Measurements on BiSCl (Pnma) find a band gap of 1.9 eV (powder). With HSE06+D3(BJ), we obtain for BiSCl in P3m1 a calculated smallest direct gap of 2.317 eV.